How well do first-principles methods describe LuZn (Pm-3m)?

Volume
- calculated, DFT-LDA: 19.3 Å³/atom
- expt.: 21.27 Å³/atom (diffraction)